First-principles data

compound	space group	system	method	volume [Å³ per atom]	measured
rhombohedral Ga₂Al₂PN₃	R3m, rhombohedral	-	r²SCAN	12.8	-
hexagonal BaNi	P6₃/mmc, hexagonal	-	HSE03	27.4	-
rhombohedral InGa₃Te₂Se₂	R3m, rhombohedral	biaxially strained by +0.5% in the (0001) plane	rVV10	29.9	-
trigonal ZrHfNbN₃	P3m1, trigonal	-	r2SCAN+SOC	11.5	-
tetragonal WAl	I4₁/amd, tetragonal	-	PET-OMAD-S (machine-learned potential)	15.0	-
tetragonal LaZn₄Ag₂	I4/mmm, tetragonal	-	PET-OMAD-S (machine-learned potential)	17.5	-
rhombohedral LaNiAgGa	R3m, rhombohedral	-	r²SCAN	20.5	-
CdMgPtSb	F-43m	-	HSE	19.8	-
W4Nb3	R-3m	-	SCAN	16.5	-
β-WSi₂	-	uniaxial strain ε = +0.8% along [112̄0]	N12	13.5	unstrained WSi2 (I4/mmm): volume = 13.48 Å³/atom (diffraction)
ceria (CeO₂)	-	biaxially strained by -3% in the (110) plane	GGA-PBEsol	12.7	unstrained CeO2 (Fm-3m): volume = 13.19 Å³/atom (295 K, diffraction)
double perovskite K₂LiInF₆	-	-	PET-MAD-S 1.6 (machine-learned potential)	13.8	-
orthorhombic V₂Ni	Fmmm, orthorhombic	biaxially strained by -1% in the (010) plane	LDA	11.4	-
tetragonal MgPtPd₂	P4/mmm, tetragonal	-	r²SCAN	15.2	-
orthorhombic TaPd₂	Immm, orthorhombic	biaxially strained by -2.25% in the (100) plane	SCAN+rVV10	15.1	unstrained TaPd2 (Immm): volume = 15.36 Å³/atom (diffraction)
orthorhombic InAl₂N₃	Cmc2₁, orthorhombic	-	r²SCAN	11.9	-